Calculated properties

| formula | space group | system | functional | remark | result | experimental value |
|---|---|---|---|---|---|---|
| GaAl6SbAs6 | Cm, no. 8 | - | rSCAN | doubtful: it includes the strain energy of another functional's geometry | ΔEf -0.6 eV per atom | - |
| ZrCl | - | sheet | DFT-PBE | - | vacuum work function 3.8 eV | - |
| Mo2S2SeTe | P3m1, no. 156 | -2% biaxial strain in the (0001) plane | hybrid DFT (HSE06) | - | calculated band-gap energy 0.9 eV | - |
| Ni2SeTe | P-3m1, no. 164 | - | PW91 | doubtful | density of electronic states g(E) within roughly 0.2 eV on either side of the Fermi level 0.634 states/eV per atom | - |
| Li2CdPb | Fm-3m, no. 225 | - | PET-MAD-S 1.6 (machine-learned potential) | - | cell volume per atom 20 Å3/atom | volume 18.71 Å³/atom (diffraction) |
| CdZnC4N4S4 | I-4, no. 82 | -1.2% uniaxial strain along [001] | DFT-PBEsol | - | cell volume per atom 20 Å3/atom | - |
| cubic barium titanate | - | - | DFT-PBEsol | - | electron band mass 0.57 m_0 | BaTiO3 (phase not stated): electron mass 10 m_e (smallest effective mass, slightly oxygen-deficient) |
| Ga3SbN4 | P-43m, no. 215 | - | RPBE | - | density of electronic states g(E) within roughly 0.2 eV on either side of the Fermi level 0.251 states/eV per atom | - |
| Ta2W3CN4 | I4/mmm, no. 139 | - | PET-MAD-S 1.6 (machine-learned potential) | - | compression modulus 311 GPa | - |
| rutile germanium dioxide | - | +1% biaxial strain in the (001) plane, other dimensions held | HSE06@PBE | - | calculated minimum direct energy gap 3.200 eV | unstrained GeO2 (rutile, P42/mnm): band gap 4.68 eV |
| Zr2SnGeO8 | I-42m, no. 121 | - | MACE-MPA-0 (machine-learned potential) | - | elastic stiffness c44 40.86 GPa | - |
| GaAl | R-3m, no. 166 | -1% biaxial strain in the (0001) plane | DFT-PBEsol | doubtful: the k-mesh, or the interpolation on it, may be too coarse; without LO-TO splitting | ω_max(Γ) 255 cm^-1 | - |
| TiVCu2 | Pmm2 | - | DFT-PBE | - | cell volume per atom 13 Å3/atom | - |
| KSn4P3O12 | R3c, no. 161 | +1.2% biaxial strain in the (0001) plane | DFT-PBE | - | lattice strain perpendicular to the (0001) planes -0.467 % | - |
| CsCl-type AlRu | - | -3% uniaxial strain along [111] | DFT-PBE | without LO-TO splitting | ω_max(Γ) 356 cm^-1 | - |
| TaNb2PO10 | P-4, no. 81 | - | DFT-PBE | doubtful | electron band mass 1.63 m_0 | - |
| LuCuNI | P3m1, no. 156 | - | PET-OMat-S (machine-learned potential) | without LO-TO splitting | ω_max(Γ) 556 cm^-1 | - |
| VHfTaS6 | P3m1, no. 156 | on the lattice of VHfTaSe6 | DFT (LDA) | - | magnetization M 0.1 μ_B/atom | - |
| Li2ZnO2 | P21/c | - | DFT-PBE | - | electron band mass 0.49 m_0 | - |
| Li2MgMn3O8 | R-3m, no. 166 | -0.8% biaxial strain in the (0001) plane | DFT-PBEsol | - | calculated band-gap energy 0.8 eV | - |
| Hf3Si3N8 | P-6, no. 174 | - | RPBE | - | calculated minimum direct energy gap 2.424 eV | - |
| KLaTi2O6 | P4/mmm, no. 123 | - | DFT-PBE | doubtful: it includes the strain energy of another functional's geometry | ΔEf -3.0 eV per atom | - |
| Pd5Ni3 | Cmm2, no. 35 | - | WC | - | calculated band-gap energy 0.0 eV | - |
| Nb2Re2S3Se5 | P3m1 | - | PBE+D3(BJ) | - | density of electronic states g(E) within roughly 0.4 eV on either side of the Fermi level 0.767 states/eV per atom | - |